Simulation summary

crystal & space group & case & theory & remark & result & experimental value \\
\hline
C15 Ir$_2$Ho & - & - & BLYP & - & E$_f$ -0.91 eV/atom & - \\
AgI & F$\bar{4}$3m & - & r2SCAN, corrected for spin-orbit coupling & - & E$_f$ -0.29 eV/atom & formation enthalpy -14.91 kcal/mol (zinc blende (γ)) \\
BaHgSe2 & Pmc21 & on the r2SCAN+rVV10 structure & r2SCAN0 & - & theoretical smallest valence-to-conduction band separation at the same k-point 2.39 eV & band gap 1.56 eV (optical diffuse reflectance spectroscopy) \\
mcconnellite (CrCuO$_2$) & - & - & PBEsol & the highest polar mode's & zone-centre transverse optical phonon frequency 688 cm-1 & - \\
zinc-blende CuCl & F$\bar{4}$3m & - & r2SCAN & - & isotropic modulus of rigidity 9.27 GPa; polycrystalline elastic modulus E 26.4 GPa; effective isotropic Poisson ratio 0.423; elastic constant C$_{11}$ 64.0 GPa; elastic constant C$_{12}$ 53.3 GPa; elastic constant C$_{13}$ 53.3 GPa & shear modulus 8.9 GPa, Young's modulus 24.8 GPa, Poisson's ratio 0.396 (zincblende, Hill average from single-crystal stiffnesses, ultrasonic pulse), C11 47 GPa (sphalerite, 300 K), C12 36.3 GPa (cubic, single crystal, 298 K) \\
Aurivillius-phase Nb$_2$Bi$_2$SrO$_9$ & Cmc2$_1$ & - & BLYP & - & theoretical smallest valence-to-conduction band separation at the same k-point 2.80 eV & band gap 3.43 eV (powder, UV-visible absorption edge) \\
UO & Fm$\bar{3}$m & - & rev-vdW-DF2 & - & E$_f$ -2.40 eV/atom & - \\
Nb$_2$Tl$_4$S$_{11}$ & P$\bar{1}$ & geometry from r2SCAN plus rVV10 nonlocal correlation & DD-r2SCANH with spin-orbit coupling & - & theoretical band gap 2.02 eV & - \\
InO$_3$H$_3$ & R$\bar{3}$ & - & revPBE & - & E$_f$ -1.11 eV/atom & InO3H3 (Im-3): formation enthalpy -895 kJ/mol (298 K) \\
BiSeI & Pnma & - & r2SCAN & - & lattice constant a 8.954 Å; b 4.257 Å; length of lattice vector c 11.043 Å & a = 8.707, b = 4.22, c = 10.584 Å (on the paper's own axes) \\
FeK$_2$Ge$_3$Se$_8$ & P2$_1$ & geometry from r2SCAN plus rVV10 nonlocal correlation & HSE06 & - & theoretical band gap 2.18 eV & band gap 1.95 eV (monoclinic) \\
AlAgTe$_2$ & I$\bar{4}$2d & - & PBE0 & - & lattice constant a 6.382 Å; length of lattice vector c 12.087 Å & a = 6.29, c = 11.83 Å (chalcopyrite) \\